Computed values

| Formula | Symmetry | System | Theory | Remark | Result | experiment |
|---|---|---|---|---|---|---|
| Ag2CdSnTe4 | I-42m | - | r2SCAN | - | ΔH<sub>f</sub> -0.27 eV per atom | - |
| Cs<sub>2</sub>Hg<sub>3</sub>Pb<sub>2</sub>S<sub>8</sub> | P-1 | - | HSE06 | - | lowest q = 0 optical phonon frequency ν<sub>opt</sub> (minus sign if imaginary) 21.69 1/cm | - |
| InGaAl3P5 | Imm2 | +1% biaxial strain in the (001) plane | HSE06 | - | theoretical minimum direct band gap 2.268 eV | - |
| Lu2C3N6 | R-3c | - | SevenNet-l3i5 (machine-learned potential) | - | ΔH<sub>f</sub> -0.91 eV per atom | - |
| Sr6TiO8 | Fm-3m | - | PBEsol | doubtful | hole conductivity effective mass (directional harmonic mean) 1.256 mₑ | - |
| AsTe | I4/mmm | - | PET-OMat-S (machine-learned potential) | without LO-TO splitting | maximum zone-center phonon frequency (no LO-TO splitting) 202 1/cm | - |
| TaNi | Cmcm | - | HSE12s | - | lowest q = 0 optical phonon frequency ν<sub>opt</sub> (minus sign if imaginary) 114.9 1/cm | - |
| antimony selenoiodide | P3m1 | - | r2SCAN+D3(BJ) | without LO-TO splitting | maximum zone-center phonon frequency (no LO-TO splitting) 199 1/cm | SbSeI (Pnma): highest zone-centre phonon 207 cm⁻¹ (film, Raman) |
| Ba<sub>2</sub>N<sub>2</sub>H | C2/c | - | r2SCAN+SOC | - | DOS near E<sub>F</sub> (about ±0.2 eV) 0.390 states/eV per atom | - |
| P<sub>2</sub>Te<sub>2</sub>S | R-3m | - | vdW-DF2 | - | compression modulus 28 GPa | - |
| Mg2YAg | F-43m | - | LDA | - | compression modulus 63 GPa | - |
| InGa4P5 | Imm2 | - | PET-OMat-S (machine-learned potential) | - | atomic volume 21.9 Å^3/atom | - |